Computed values

NaBiS2 (space group R-3m), at 4.5 GPa
functional: DFT-PBEsol
unit cell dimension a: 3.929 Å
lattice parameter c: 19.32 Å
density: 5.710 g/cm3
mean NN distance: 2.780 Å

strontiofluorite (SrF2), (110) biaxial strain, ε = +2.4%
functional: PBE+D3(BJ)
volume: 17 Å3/atom
expt.: unstrained SrF2 (Fm-3m): volume = 15.54 Å³/atom (diffraction)